Task: estimate the r2SCAN meta-GGA result for Pb replacing In in AlGaIn₂O₆ in P6̄m2 (substituted fraction x = 1/6).
Answer: net spin moment of the cell 0.938 μB and largest spin moment on one atom 0.157 μB

Task: estimate the SevenNet-0 (machine-learned potential) result for YScTaNbO8 in P2.
Answer: bulk modulus 137 GPa

Task: estimate the GGA-PBEsol result for a sheet of BiSbTe3.
Answer: lattice constant a 4.287 Å, lattice constant b 7.441 Å, mean distance to the nearest neighbour 3.037 Å, height between the outermost atoms 7.428 Å and mean distance from Te to its 3 nearest neighbours 3.057 Å

Task: estimate the MACE-MPA-0 (machine-learned potential) result for ZnPbO₂ in P3₁21.
Answer: volume 16.4 Å³/atom

Task: estimate the GGA-PBE result for Bi substituting for Si in WSiC2 in P63mc (1 in 8).
Answer: lattice constant a 3.142 Å, lattice constant c 11.43 Å, mean distance from the doped site to its 4 nearest neighbours 2.290 Å and change in volume per atom 3.727 %

Q: What does rev-vdW-DF2 give for a nanosheet of WTaS₄ in Cm (2-layer)?
A: The work function is 5.94 eV.

Q: What does GGA-PBE give for a (101̄0)-oriented slab of InAs (indium arsenide) (about 8 Å thick, with phosphorus in place of the outermost arsenic)?
A: The mean distance to the nearest neighbour is 2.563 Å, the height between the outermost atoms is 5.334 Å and the distance from a replaced site to the nearest atom of the rest of the film is 2.494 Å.

Task: estimate the r2SCAN meta-GGA result for β-CuPd.
Answer: formation energy -0.13 eV/atom
In experiments on it, the formation enthalpy is -25.3 kJ/mol.